| compound | symmetry | system | experimental value | theory | cell volume per atom [Å³/atom] |
|---|---|---|---|---|---|
| cubic K2SiF6 | Fm-3m | - | volume 14.99 Å³/atom (diffraction) | RPBE | 18 |
| ZrNb3C4 | #166 | - | - | DFT-r2SCAN | 12 |
| Cu3CTe | #47 | - | - | optB88-vdW | 16 |
| ordered Si0.5Ge0.375Sn0.125 | #6 | +2% biaxial strain in the (001) plane | - | DFT-PBEsol | 23 |
| Ta2Mo2CN3 | P4/mmm | at 8 GPa | - | SevenNet-0 (machine-learned potential) | 10 |
| HgPdSi2 | Cmcm | - | - | PET-OMat-S (machine-learned potential) | 18 |
| ordered Ga1.5Al0.5O3 | #8 | - | - | PET-MAD-S 1.6+D3(BJ) (machine-learned potential) | 10 |
| B1 RbF | - | - | volume 22.43 Å³/atom (diffraction) | DFT-PBE | 24 |
| KLaTiO4 | P4/nmm | - | volume 14.20 Å³/atom (298 K, diffraction) | DFT-PBEsol | 14 |
| ordered Sn0.5Ge0.5 | #44 | +1.2% uniaxial strain along [010] | - | PET-OMAD-S (machine-learned potential) | 29 |
| zinc blende InP | #216 | - | volume 25.41 Å³/atom (diffraction) | DFT-PBE | 27 |
| ordered CuTe0.5Se0.5 | #187 | -1% biaxial strain in the (0001) plane | - | DFT-PBE | 19 |
| Y2InN3 | #164 | - | - | DFT-r2SCAN | 14 |
| SrPd2As2 | #139 | - | - | DFT-PBE | 20 |
| Re3B | Cmcm | at 12 GPa | Re3B (Cmcm) at ambient pressure: volume 12.21 Å³/atom (diffraction) | PET-OMAD-S (machine-learned potential) | 12 |
| Na6S5O | #157 | - | - | DFT-PBEsol | 21 |